Calculated properties

ZrTi3O8 in Pm, No. 6, +1.2% uniaxial strain along [010] by r2SCAN → maximum first-shell Ti–neighbour separation r_max 2.053 Å, average lateral strain -0.027 %
CrAg3 in Pm-3m, No. 221 by PBEsol+DMFT → largest paramagnetic-state d-shell local moment at long times 4.641 μB, max. d-shell μ_inst 4.683 μB
AgC5N6H3 in P2_1/c, No. 14, -1.2% uniaxial strain along [001] by LDA → volume 9.7 Å³ per atom; vs experiment: unstrained AgC5N6H3 (P21/c): volume = 10.72 Å³/atom (273 K, diffraction)
Nb3B4 in Immm, +2% biaxial strain in the (100) plane by r2SCAN → maximum first-shell B–neighbour separation r_max 1.854 Å, strain perpendicular to the (100) plane -1.013 %
HfZrMo4O16 in C2, -0.5% biaxial strain in the (001) plane by vdW-DF2 (remark: doubtful) → harmonic mean of the directional hole effective masses 2.158 m0
C14H4S12 in P21, -0.8% uniaxial strain along [100] by rVV10 (remark: doubtful: the cell isn't fully relaxed) → ΔE vs. the undeformed cell 0.133 meV atom⁻¹, uniaxial stress (+ tensile, − compressive) -0.211 GPa
IrNi4Ag in P3m1, No. 156 by HISS → volume 13.2 Å³ per atom
CuAgAl2S2Te2 in C2, No. 5, P1 order with 50% unlike pairs by OFR2 → electron band mass 0.19 m0
MoPt12 in Im-3, No. 204 by revTPSS → enthalpy of formation -0.01 eV per atom
CrHgO2 in R-3m, No. 166, spins up-down-up-down by LDA (VWN) → net magnetization 0.00 μB/atom
Y2Re2CSi2 in C2/m, No. 12, at 12 GPa by PBEsol → volume 15.7 Å³ per atom
Sr2CrNbO6 in Fm-3m, spins ferromagnetic by LDA+U → net magnetization 0.30 μB/atom
C5H3BrN2Te2 in P1, No. 1, at 4 GPa by HSE06+D3 (remark: doubtful) → electron band mass 0.34 m0
Fe6GaAl in P4/mmm, No. 123 by HSE12s → computed bandgap energy 0.00 eV
RbSrSb in P6_3/mmc, No. 194 by MACE-MPA-0 (machine-learned potential) → compression modulus 26 GPa
Ba4SnBr10 in I4/m, No. 87 by PBEsol → volume 35.3 Å³ per atom
AgInSn in C2/m by PET-MAD-S 1.6 (machine-learned potential) → volume 24.7 Å³ per atom
NiTaMo4 in Cmmm by PBEsol → volume 15.0 Å³ per atom
Rb2CaCl2I2 in I4/mmm by PET-MAD-S 1.6 (machine-learned potential) (remark: without LO-TO splitting) → maximum zone-center phonon frequency (no LO-TO splitting) 281 1/cm
BiAsTe3 in P2_1/m, No. 11 by optB88-vdW → electron band mass 0.12 m0
Lu3O in P6_3/mcm, No. 193, on the lattice of Sc3O by r2SCAN → average DOS within approximately ±0.2 eV of the Fermi level 0.769 states/eV per atom, Hill-averaged shear modulus GH 66.41 GPa, modulus of elasticity (Hill average) 169.5 GPa, single-crystal elastic constant C11 218.0 GPa, single-crystal elastic constant C12 97.26 GPa, single-crystal elastic constant C13 73.08 GPa
CuBi2PtO6 in R3, No. 146 by WC (remark: doubtful: it includes the strain energy of another functional's geometry) → enthalpy of formation -0.87 eV per atom
Heusler Ni2CuSn, -2% biaxial strain in the (111) plane by CHGNet 0.3.0 (machine-learned potential) → volume 13.1 Å³ per atom; vs experiment: unstrained Ni2CuSn (Fm-3m): volume = 13.05 Å³/atom (diffraction)
Cu3Ag6In2 in C2/m, No. 12 by HSE12s+SOC → volume 17.1 Å³ per atom